DFT results

YGa3Ge (I4/mmm) was studied in r2SCAN, where its computed bandgap equals 0.0 eV.
CaMn2Co5 (Cmcm) was studied in r2SCAN, where its computed bandgap equals 0.0 eV.
Within r2SCAN, MoAl5 (P6_322) is found to have a computed bandgap of 0.0 eV.
Within r2SCAN+rVV10, GaSb3O6 (P6_3/mcm) is found to have a computed bandgap of 2.8 eV.
Within r2SCAN+rVV10, IrZn2Sb (P63cm) is found to have a computed bandgap of 0.0 eV.
rhombohedral MoS2 was studied in evGW0, where its computed bandgap equals 1.5 eV.
Within r2SCAN, CrFeAs2 (Pnnm) is found to have a computed bandgap of 0.0 eV.
Within r2SCAN, Cu4TaO4 (P2/c) is found to have a computed bandgap of 0.0 eV.
BaAg2MnO6 (C2/m) was studied in r2SCAN, where its computed bandgap equals 0.3 eV.
AgAu2O4 (Cmmm) was studied in HSE06, where its computed bandgap equals 1.4 eV.
BSe (R-3m) was studied in HSE06, where its computed bandgap equals 2.6 eV.
Within r2SCAN+rVV10, GaSiSb (R-3m) is found to have a computed bandgap of 0.0 eV.
NaCaAlIrO6 (P4/n) was studied in r2SCANh, where its computed bandgap equals 0.9 eV.
As measured, TeO3 (R-3c) has a band gap of 3.1 eV (reanalysis of a published diffuse reflectance spectrum). beta-TeO3 was studied in DD-r2SCANH with spin-orbit coupling, where its computed bandgap equals 3.7 eV.
LiCuMg3Ni3O8 (C2/m) was studied in r2SCAN+U, where its computed bandgap equals 0.0 eV.
Na6Cd2O2(O2)3 (R3m) was studied in HSE06, where its computed bandgap equals 1.6 eV.